Within PET-OMAD-S (machine-learned potential), potassium tetrafluorobromate(III) (space group I4/mcm) is found to have an atomic volume of 17.8 Å³/atom. In the lab, KBrF4 (I4/mcm) shows a volume of 17.61 Å³/atom (diffraction). Within PET-OMAD-S (machine-learned potential), Ba2TeS (space group P4/mmm) is found to have an atomic volume of 37.3 Å³/atom. Within r2SCAN, GaAlN2 (space group R-3m) is found to have an atomic volume of 8.8 Å³/atom. rock salt calcium sulphide (space group Fm3̄m) was studied in PBEsol, where its atomic volume equals 22.4 Å³/atom. In the lab, it shows a volume of 23.03 Å³/atom (diffraction). Within PBE+D3(BJ), AlBP₂ (space group P4̄m2) is found to have an atomic volume of 15.6 Å³/atom. zinc-blende AlP (space group F-43m) was studied in r2SCAN+D3(BJ), where its atomic volume equals 20.3 Å³/atom. Within PBEsol, barium metal (space group I4/mmm) is found to have an atomic volume of 58.2 Å³/atom. In the lab, Ba (Im-3m) shows a volume of 62.50 Å³/atom (5 K, diffraction). lithia (space group Fm3̄m) (-2% biaxial strain in the (001) plane) was studied in rigid-ion Morse (force field), where its atomic volume equals 8.1 Å³/atom. Experimentally, unstrained Li2O (Fm-3m) has a volume of 8.18 Å³/atom (diffraction). Within PBE, 2H-SiC (space group P63mc) is found to have an atomic volume of 10.6 Å³/atom. In experiments on SiC (P63mc), the volume is 10.34 Å³/atom (diffraction). Within CHGNet 0.3.0 (machine-learned potential), trilithium antimonide (space group Fm3̄m) (-0.8% biaxial strain in the (001) plane) is found to have an atomic volume of 17.8 Å³/atom. In experiments on unstrained Li3Sb (Fm-3m), the volume is 17.64 Å³/atom (diffraction). Within PET-OMAD-S (machine-learned potential), Sc₂InN₃ (space group I4/mmm) is found to have an atomic volume of 11.6 Å³/atom. B₃P₂Sb (space group I4̄m2) was studied in PBEsol, where its atomic volume equals 13.5 Å³/atom. Within PBEsol, InBPSb (space group R3m) is found to have an atomic volume of 21.5 Å³/atom. Within PET-MAD-S 1.6+D3(BJ) (machine-learned potential), phase III nitrate of potash is found to have an atomic volume of 14.4 Å³/atom. Experimentally, it has a volume of 15.53 Å³/atom (298 K, diffraction). Within MACE-MPA-0 (machine-learned potential), Li₂PdO₂ (space group Immm) (-1.5% uniaxial strain along [010]) is found to have an atomic volume of 10.7 Å³/atom. Experiment gives unstrained Li2PdO2 (Immm) a volume of 10.41 Å³/atom (diffraction). TaRuRhCu (space group P4mm) was studied in PET-OMat-S (machine-learned potential), where its atomic volume equals 14.5 Å³/atom.